First-principles data

Al2PSb in P3m1, (11-20) surface, 8.2 Å film by LAK -> E_vac − E_CBM 3.6 eV
MnFe₆ in C2/m by PBE (remark: doubtful) -> electronic density of states near the Fermi level (within about 0.2 eV) 1.259 states/eV per atom, spin polarisation in the vicinity of the Fermi level 7.47 %, largest atomic spin magnetic moment 1.797 μ_B
ordered Hf₀.₂₅Zr₀.₇₅N in Pm-3m, S_N (next to 6 Zr), 1 in 32 by r2SCAN (remark: doubtful) -> substitution energy 2.6 eV
PdSeS in P21/c, (010) surface, 5.8 Å film by LAK -> calculated Eg 0.7 eV [experiment: bulk PdSeS (PdS2 type): band gap 0.65 eV]
HfZrCu in I4mm, (100)-oriented surface, 4.7 Å film by PET-MAD-S 1.6 (machine-learned potential) -> γ_surf 2.1 J/m2
SnGeSi4 in Cm, (010) surface, 8.0 Å film, hydrogen-capped by PET-OMAD-S (machine-learned potential) -> surface formation energy with respect to the bulk and H₂ molecules 0.188 J/m2
ordered Cd₀.₂Zn₀.₈S in I-4m2 by LDA (remark: doubtful: it includes the strain energy of another functional's geometry) -> formation energy per atom -0.8 eV atom⁻¹
ordered Ge₀.₈Si₀.₂ in C2/m, neutral Si_Ge (site 3 of 4), 30-atom cell, Si-rich by MACE-MPA-0 (machine-learned potential) -> ΔEf 0.0 eV
ordered ZrSi₀.₅Ge₀.₅ in Pmn2₁ by r2SCAN -> electronic density of states near the Fermi level (within about 0.4 eV) 0.284 states/eV per atom
CoNiAl in P3m1, (11-20)-oriented surface, 5.2 Å film by PBE -> γ_surf 2.0 J/m2
HfMoN₂ in P-6m2, (11-20)-oriented surface, 5.9 Å film by PBEsol -> vacuum work function 4.0 eV
VO2, (100) film, about 9 Å thick, with S for the outermost O by PBE -> vacuum work function 5.9 eV
C16 Al₂Cu, (100)-oriented surface, 6.1 Å film by EAM (force field) -> γ_surf 1.3 J/m2
FeVS2Te2 in Cm, sheet, 2 layers by PBE+D3(BJ) -> mean nearest-neighbour distance 2.397 Å, out-of-plane distance between the outermost atoms 9.293 Å, average layer-to-layer distance 6.058 Å
WC-type chromium monocarbide in P-6m2, (11-20)-oriented surface, 8.0 Å film by PBEsol (remark: doubtful) -> electronic density of states near the Fermi level (within about 0.2 eV) 0.652 states/eV per atom
Ga6Sb4AsP in Cm by PET-MAD-S 1.6 (machine-learned potential) -> atomic volume 26 Å3/atom
Ga₅AlAs₆ in P3m1, neutral Alᵢ, 36-atom cell, from the pure elements by MACE-MPA-0 (machine-learned potential) -> ΔEf 1.4 eV
Hg2Zn3S4Se in Imm2, (010) surface, 7.9 Å film by SCAN -> ionization potential 5.5 eV
ordered Mg₀.₅Zn₀.₅O in R-3m, Al_Zn, 1 in 8 by PET-OMat-S (machine-learned potential) -> substitution energy -1.7 eV
AlB2-type vanadium diboride by r2SCAN -> atomic volume 8 Å3/atom [experiment: volume 7.93 Å³/atom (295 K, diffraction)]
BiSbSTe₂ in Cm by PBEsol (remark: doubtful: the gap is so narrow that the bands may be inverted) -> electron effective mass 0.27 m₀
ZrPtS₂Se₂ in Pm, free-standing 2D crystal, 2 layers by LDA (remark: doubtful) -> E_vac − E_CBM 5.1 eV
tetragonal Cs₂AgF₄, (001)-oriented surface, 14.8 Å film by PBE -> calculated Eg 0.0 eV [experiment: bulk Cs2AgF4 (phase not stated): optical gap 2.2 eV (charge-transfer absorption, optical absorption)]
β-yttrium pyrosilicate, (110)-oriented surface, 5.4 Å film by HSE06@PBE -> E_vac − E_CBM 2.1 eV